crystal, space group, system, functional, net moment [μB/atom], expt.
Sc3CoAu2, P4/mmm, -, LDA, 0.03, -
MnCdAl2, I4/mmm, on the lattice of MnGaAl2, PBEsol, 0.26, -
Pt3V, No. 139, on the lattice of VAg3, LDA, 0.10, "unstrained Pt3V (I4/mmm): saturation moment per atom = 0.025 μB (4.2 K, high-field magnetization to 150 kOe)"
iron monoboride (FeB), No. 63, -, r2SCAN-L, 0.70, "FeB (FeB type, Pnma): saturation moment per atom = 0.56 μB (bulk magnetic measurements)"